## Zr$_{4}$S$_{2}$Se$_{5}$Te (space group No. 156), (0001)-plane biaxial strain: -1.5%
r2SCAN+D3(BJ) results
volume per atom: 24.8 Å3/atom

## cadmium tin diphosphide chalcopyrite, shear strain of +3.6% between the [110] and [001] directions
DFT-LDA results
remark: doubtful: the gap is so narrow that the bands may be inverted
hole conductivity effective mass (directional harmonic mean): 0.069 mₑ

## ZrAu$_{2}$Al (space group No. 194), (0001)-plane biaxial strain: -1.6%
DFT (PBEsol) results
DOS within ~0.2 eV of E$_{F}$: 0.538 states/eV per atom
strain energy: 7.960 meV atom⁻¹
average in-plane normal stress (+ tensile, − compressive): -4.340 GPa

## Sc$_{5}$Ag$_{4}$Li (space group No. 123)
DFT (PBEsol) results
formation energy: -0.20 eV per atom

## Cs2InBiI6 (space group R-3)
HSE06 hybrid DFT results
theoretical band gap E$_{g}$: 1.34 eV

## Fe$_{2}$NiAl$_{3}$ (space group No. 123)
PET-OMat-S (machine-learned potential) results
volume per atom: 11.9 Å3/atom

## Hf2Ru2SiGe3 (space group Amm2)
r2SCAN+rVV10 results
theoretical band gap E$_{g}$: 0.00 eV

## AlMoN$_{2}$ (space group No. 164)
SCAN results
DOS within ~0.2 eV of E$_{F}$: 0.277 states/eV per atom
mean Fermi speed: 6.405 10⁵ m/s

## GeSi$_{5}$ (space group No. 13)
GFN1-xTB (tight binding) results
CBM effective mass: 0.32 mₑ

## Co$_{2}$Ag$_{3}$Cu$_{3}$ (space group No. 38), shear strain of +3% between the [010] and [001] directions
PBEsol+DMFT results
long-time d-shell moment in the paramagnet (maximum over sites): 1.321 Bohr magnetons
largest instantaneous d-shell magnetic moment: 1.720 Bohr magnetons
quasiparticle mass enhancement 1/Z: 3.679

## Ca$_{4}$SbSe$_{2}$Cl (space group No. 139)
HSE06 hybrid DFT results
theoretical minimum direct energy gap: 2.049 eV
G$_{H}$: 27.81 GPa
Hill Young's modulus E$_{H}$: 68.23 GPa
elastic stiffness c11: 98.45 GPa
elastic stiffness c12: 17.35 GPa
elastic stiffness c13: 17.34 GPa

## HfRhGa (space group No. 62)
DFT (PBEsol) results
DOS within ~0.4 eV of E$_{F}$: 0.526 states/eV per atom
G$_{H}$: 51.13 GPa
Hill Young's modulus E$_{H}$: 139.2 GPa
ν$_{VRH}$: 0.361
v$_{L}$ (polycrystal): 4.445 km s⁻¹
polycrystalline shear wave velocity: 2.071 km s⁻¹

## AgAlClBr$_{3}$ (space group No. 1)
DD-r2SCANH results
theoretical minimum direct energy gap: 6.297 eV

## Mg$_{2}$RuH$_{6}$ (space group No. 225), at p = 12 GPa
HSE06 hybrid DFT results
theoretical minimum direct energy gap: 4.705 eV
hole conductivity effective mass (directional harmonic mean): 0.701 mₑ

## GaAl$_{7}$P$_{2}$As$_{6}$ (space group No. 6)
r2SCAN meta-GGA results
volume per atom: 22.2 Å3/atom

## MnBAsO (space group Pmc21)
DFT (PBEsol) results
formation energy: -0.65 eV per atom

## cubic PbVO$_{3}$ (space group No. 221)
DFT (PBEsol) results
remark: doubtful: the k-mesh, or the interpolation on it, may be too coarse
spin polarization near the Fermi level: 16.43 %
largest single-site spin moment (m$_{max}$): 0.301 Bohr magnetons

## VBiO$_{3}$ (space group No. 221)
LDA (VWN) results
remark: not the ground state
DOS within ~0.2 eV of E$_{F}$: 0.589 states/eV per atom
largest single-site spin moment (m$_{max}$): 0.000 Bohr magnetons

## Sc$_{5}$Hf$_{3}$C$_{8}$ (space group No. 166)
SevenNet-l3i5 (machine-learned potential) results
elastic stiffness c44: 132.0 GPa
ν$_{VRH}$: 0.209
v$_{L}$ (polycrystal): 7.017 km s⁻¹
polycrystalline shear wave velocity: 4.258 km s⁻¹
Debye temperature Θ$_{D}$ from the average sound velocity: 600.1 K

## Ru$_{8}$Al (space group No. 139)
PET-OMat-S (machine-learned potential) results
volume per atom: 14.1 Å3/atom

## K3TaSeTe3 (space group R3m), -1% uniaxial strain along [0001]
HSE06 hybrid DFT results
lattice parameter along the a axis: 12.34 angstrom
unit-cell edge length c: 7.024 angstrom
density ρ: 4.085 g cm⁻³
avg. NN distance r$_{NN}$: 2.810 angstrom
shortest Se–neighbor distance in the first coordination shell: 2.356 angstrom
longest Se bond length in the first coordination shell: 2.356 angstrom

## YZn$_{2}$Ga$_{2}$ (space group No. 129)
SevenNet-0 (machine-learned potential) results
remark: without LO-TO splitting
ω$_{max}$(Γ): 239 cm⁻¹

## InGaAl4As4P2 (space group Cm, monoclinic)
DFT-LDA results
hole conductivity effective mass (directional harmonic mean): 0.216 mₑ

## KHI$_{2}$ (space group No. 166)
HISS results
theoretical band gap E$_{g}$: 5.11 eV

## Sr$_{3}$NiN$_{2}$O (space group No. 123)
r2SCAN meta-GGA results
remark: doubtful
CBM effective mass: 2.95 mₑ

## Na$_{2}$CdBr$_{4}$ (space group No. 65), uniaxially strained by -0.75% along [001]
HSE06+BSE results
median optical transition energy: 7.295 eV

## Mg2Sc2Hf (space group I4/mmm)
r2SCAN meta-GGA results
DOS within ~0.2 eV of E$_{F}$: 0.743 states/eV per atom

## SrGeH6 (space group R-3m)
PET-MAD-S 1.6 (machine-learned potential) results
B$_{0}$: 38 GPa

## Ba$_{4}$CaTe$_{5}$ (space group No. 166), (0001)-plane biaxial strain: -1.5%
HSE06 hybrid DFT results
(0001) out-of-plane strain: 1.490 %

## Y$_{3}$GaO$_{6}$ (space group No. 36), at p = 5 GPa
DD-RSH-CAM results
theoretical band gap E$_{g}$: 6.85 eV
experiment: Y3GaO6 (Cmc21) at ambient pressure: band gap 5.49 eV (powder, UV-visible absorption)

## Ga$_{2}$Al$_{2}$NSb$_{3}$ (space group No. 8)
r2SCAN meta-GGA results
formation energy: -0.18 eV per atom

## HfMoS$_{2}$Te$_{2}$ (space group No. 156)
SCAN results
remark: doubtful: it includes the strain energy of another functional's geometry
formation energy: -0.79 eV per atom